DFT (r2SCAN) gives the barium gold oxide Ba4AuO [P21/m, monoclinic] a cell volume per atom of 47.2 Å³/atom.
DFT (r2SCAN) gives SrLaON [R3m] a cell volume per atom of 18.1 Å³/atom.
DFT (r2SCAN) predicts that the strontium rhodium silicide Sr2Rh5Si4 [Fmmm, orthorhombic] has a cell volume per atom of 17.8 Å³/atom.
r²SCAN+rVV10 predicts that Ga2S2Se2Sr [Cccm, orthorhombic] has a cell volume per atom of 25.0 Å³/atom.
DFT (r2SCAN) predicts that intermetallic LaCr4Al8 [I4/mmm, tetragonal] has a cell volume per atom of 16.9 Å³/atom.
DFT (r2SCAN) gives the strontium rhodium arsenide Sr2Rh3As2 [C2/m, monoclinic] a cell volume per atom of 20.8 Å³/atom.
DFT (r2SCAN) predicts that AmB4Ga3O12 [C2, monoclinic] has a cell volume per atom of 9.8 Å³/atom.
DFT (r2SCAN) gives NaIn(SeO3)2 [Pnma] a cell volume per atom of 14.5 Å³/atom. In experiments on it, the volume is 14.25 Å³/atom (200 K, diffraction).
DFT (r2SCAN) predicts that the yttrium scandium sulfide Y4ScS4 [I4/m, tetragonal] has a cell volume per atom of 22.1 Å³/atom.
r²SCAN+rVV10 gives K3LaU2S6 [C2/m] a cell volume per atom of 27.6 Å³/atom.
DFT (r2SCAN) predicts that YbSi2 [P6/mmm] has a cell volume per atom of 18.3 Å³/atom.
r²SCAN+rVV10 predicts that FO3Re [P2/c, monoclinic] has a cell volume per atom of 13.5 Å³/atom.
DFT (r2SCAN) gives the lanthanum platinum germanide La3Pt4Ge6 [P21/m, monoclinic] a cell volume per atom of 20.3 Å³/atom.
DFT (r2SCAN) gives intermetallic AcThPt2 [R-3m, rhombohedral] a cell volume per atom of 27.9 Å³/atom.
DFT (r2SCAN) gives intermetallic Ti2AgSn [P4/mmm, tetragonal] a cell volume per atom of 18.2 Å³/atom.
DFT (r2SCAN) gives the chromium uranium selenide Cr4USe8 [R-3m, rhombohedral] a cell volume per atom of 23.2 Å³/atom.